Simulation summary

* Cd15Be8AuO24 (space group P1, #1): DFT (r2SCAN) volume 12.1 Å³ per atom
* Ca7PdPt24O48 (space group Cmmm): DFT (PBEsol) volume 11.7 Å³ per atom
* rhodonite (MnSiO3) (space group P-1): r2SCAN+U volume 11.7 Å³ per atom [lab value: volume = 11.50 Å³/atom (diffraction)]
* Sc6Ga3O2 (space group I4/mmm, #139): r2SCAN+rVV10 volume 17.9 Å³ per atom
* Ta5Ge3 (space group I4/mcm): DFT (r2SCAN) volume 16.5 Å³ per atom
* cadmium indium selenide (space group I-42m, #121): DFT (r2SCAN) volume 29.1 Å³ per atom
* BaPd3Cu2 (space group P6/mmm, #191): DFT (r2SCAN) volume 18.1 Å³ per atom
* Cu4MnTe4 (space group I-42m, #121): DFT (r2SCAN) volume 23.4 Å³ per atom
* Sc2CoIn (space group P4/mmm, #123): DFT (r2SCAN) volume 19.1 Å³ per atom
* Pd12Au3Sb (space group Im-3m, #229): DFT (r2SCAN) volume 15.6 Å³ per atom
* LiScCuAl (space group F-43m, #216): DFT (r2SCAN) volume 15.0 Å³ per atom
* MnAu8Sc7S16 (space group C2/m): r2SCANh volume 22.5 Å³ per atom
* Ti2NbC2 (space group C2/m, #12): DFT (r2SCAN) volume 12.3 Å³ per atom
* Bi2ZnO5 (space group Pbca, #61): DFT (r2SCAN) volume 13.9 Å³ per atom
* Co8Al (space group I4/mmm, #139): DFT (r2SCAN) volume 11.1 Å³ per atom
* LiAl7Ti8N16 (space group P-1): DFT (r2SCAN) volume 8.9 Å³ per atom